Cu3GaS4 (space group Pmn2_1, No. 31) / r2SCAN / shear modulus of elasticity 27 GPa / modulus of elasticity in tension 74 GPa
Sr2AlSiBO7 (space group P2_1, No. 4) / r2SCAN / shear modulus of elasticity 68 GPa / modulus of elasticity in tension 171 GPa
ThVO3 (space group Pnma, No. 62) / r2SCAN+U / shear modulus of elasticity 73 GPa / modulus of elasticity in tension 191 GPa
RuInGa2 (space group P-42_1m, No. 113) / r2SCAN+rVV10 / shear modulus of elasticity 66 GPa / modulus of elasticity in tension 166 GPa
LiZnTiWO6 (space group P-1) / r2SCAN+rVV10 / shear modulus of elasticity 55 GPa / modulus of elasticity in tension 147 GPa
HgAl2Si3As4 (space group C2) / r2SCAN+rVV10 / shear modulus of elasticity 44 GPa / modulus of elasticity in tension 110 GPa
TlBi (space group P3m1, No. 156) / r2SCAN+rVV10 / shear modulus of elasticity 7 GPa / modulus of elasticity in tension 20 GPa
K9NaNi5O10 (space group I4, No. 79) / r2SCAN+U / shear modulus of elasticity 17 GPa / modulus of elasticity in tension 43 GPa
Sm6Ni20As13 (space group P-6, No. 174) / r2SCAN+rVV10 / shear modulus of elasticity 57 GPa / modulus of elasticity in tension 151 GPa
NaFePdO4 (space group P2/m, No. 10) / r2SCAN+U / shear modulus of elasticity 49 GPa / modulus of elasticity in tension 122 GPa
Ca2Pt6B (space group Fm-3m, No. 225) / r2SCAN / shear modulus of elasticity 50 GPa / modulus of elasticity in tension 138 GPa
Tl3NbSe4 (space group I-43m, No. 217) / r2SCAN+rVV10 / shear modulus of elasticity 8 GPa / modulus of elasticity in tension 21 GPa
Pr2Co3Al9 (space group Cmcm, No. 63) / r2SCAN / shear modulus of elasticity 75 GPa / modulus of elasticity in tension 184 GPa
Na2MgSi (space group P63/mmc) / r2SCAN+rVV10 / shear modulus of elasticity 26 GPa / modulus of elasticity in tension 61 GPa
Cu2AuTaTe4 (space group Pma2, No. 28) / r2SCAN+rVV10 / shear modulus of elasticity 22 GPa / modulus of elasticity in tension 56 GPa
Ba3Ti3H2O7 (space group P4/mmm, No. 123) / r2SCAN / shear modulus of elasticity 90 GPa / modulus of elasticity in tension 221 GPa
low quartz (silicon(IV) oxide) / r2SCAN / shear modulus of elasticity 44 GPa / modulus of elasticity in tension 96 GPa; vs experiment: shear modulus 44.1 GPa (single crystal, Hill average of measured single-crystal constants), Young's modulus 76 GPa (quartz, single crystal, whisker, along whisker axis)
Y2IrAlH12 (space group I-42d, No. 122) / r2SCAN / shear modulus of elasticity 30 GPa / modulus of elasticity in tension 76 GPa
NiSn (space group P6_3/mmc, No. 194) / r2SCAN / shear modulus of elasticity 55 GPa / modulus of elasticity in tension 143 GPa
BaSr2Nb4O8Te (space group P21/m) / PBEsol / shear modulus of elasticity 54 GPa / modulus of elasticity in tension 141 GPa
ZnAlIrO4 (space group Imma, No. 74) / r2SCAN / shear modulus of elasticity 80 GPa / modulus of elasticity in tension 211 GPa
MgRhGa (space group P-3m1, No. 164) / r2SCAN / shear modulus of elasticity 47 GPa / modulus of elasticity in tension 124 GPa
Bi4MoTeO12 (space group P2_1, No. 4) / r2SCAN / shear modulus of elasticity 55 GPa / modulus of elasticity in tension 129 GPa
Sc4Ti2C5 (space group C2/m, No. 12) / r2SCAN / shear modulus of elasticity 104 GPa / modulus of elasticity in tension 253 GPa
half-Heusler ZrPdPb / r2SCAN / shear modulus of elasticity 53 GPa / modulus of elasticity in tension 137 GPa
CdV2O4 (space group I4_1/a, No. 88) / r2SCAN+U / shear modulus of elasticity 50 GPa / modulus of elasticity in tension 136 GPa
δ-WN (space group P-6m2) / r2SCAN / shear modulus of elasticity 175 GPa / modulus of elasticity in tension 459 GPa; vs experiment: WN (phase not stated): Young's modulus 390 GPa (single crystal)
CuMnO3 (space group P-1, No. 2) / r2SCAN+U / shear modulus of elasticity 80 GPa / modulus of elasticity in tension 209 GPa
B-type lutetium(III) oxide / r2SCAN / shear modulus of elasticity 77 GPa / modulus of elasticity in tension 202 GPa; vs experiment: Lu2O3 (Ia-3): Young's modulus 200 GPa (ceramic); Lu2O3 (Mn2O3 type, Ia-3): shear modulus 69.31 GPa (polycrystal, 293 K, 96% dense, resonance)
Se2S (space group P21/c) / r2SCAN / shear modulus of elasticity 7 GPa / modulus of elasticity in tension 17 GPa
Bi2NiMnO6 (space group P21/c) / r2SCAN+U / shear modulus of elasticity 68.2 GPa / modulus of elasticity in tension 177 GPa
ZrTi3 (space group Pmmn, No. 59) / r2SCAN / shear modulus of elasticity 45 GPa / modulus of elasticity in tension 118 GPa